Simulation summary

1. tetragonal ordered InP0.125As0.875 (space group I-42m), external pressure of 0.5 GPa: PBEsol change in volume -0.836 %
2. monoclinic ordered Ge0.75Si0.25O2 (space group P2/m), under biaxial strain of +1% in the (100) plane: PW91 hole mass (harmonic mean over directions) 1.432 m_e, energy relative to the unstrained cell 2.185 meV/atom, mean in-plane stress, positive in tension 4.091 GPa
3. rhombohedral Al4HfZrC5 (space group R3m), under biaxial strain of -1.5% in the (0001) plane: r2SCAN lattice constant a 3.278 Å, lattice constant c 41.14 Å, density 5.697 g/cm³, mean distance to the nearest neighbour 2.066 Å, shortest distance from Hf to its first shell of neighbours 2.312 Å, longest distance from Hf to its first shell of neighbours 2.342 Å
4. monoclinic ordered Ta0.2Nb0.8As (space group C2/m): MACE-MPA-0 (machine-learned potential) bulk modulus 134 GPa
5. monoclinic Ca3CuVO6 (space group C2/c): PBE+U magnetic moment 0.18 μB/atom
6. MoTe2, isolated sheet: LDA electron affinity 3.91 eV
7. monoclinic LaScHf2O7 (space group C2/c), ordering with C2 symmetry, 33% of pairs unlike: PBEsol energy relative to the C2 order with 100% unlike pairs 37.63 meV/atom
8. cubic Co (space group Fm-3m): RPBE elastic constant C12 150.0 GPa, elastic constant C44 131.2 GPa, largest spin moment on one atom 1.763 μB, Poisson's ratio (Hill average) 0.287, longitudinal speed of sound in a polycrystal 5.980 km/s, transverse speed of sound in a polycrystal 3.271 km/s [expt.: C12 = 160 GPa (298 K), C44 = 92 GPa (298 K), Poisson's ratio = 0.337 (β (fcc), 298 K); Co (P63/mmc): longitudinal speed of sound = 5.73 km/s (298 K), transverse speed of sound = 3.04 km/s (polycrystal); Co (cubic close-packed (fcc), nanocrystalline, Fm-3m): ordered moment = 1.8 μB (film, 21.6 nm, for Co, 300 K, SQUID magnetometry)]
9. tetragonal CsMgBi (space group P4/nmm): LDA electron effective mass 0.08 m_e
10. monoclinic NaCrAs2O7 (space group P2_1): r2SCAN magnetic moment 0.27 μB/atom
11. hexagonal LuLaIr6B4 (space group P6/mmm): PET-OMAD-S (machine-learned potential) volume 13.4 Å³/atom
12. orthorhombic CoNiSi2 (space group Pmc2_1): PBE longest distance from Ni to its first shell of neighbours 2.745 Å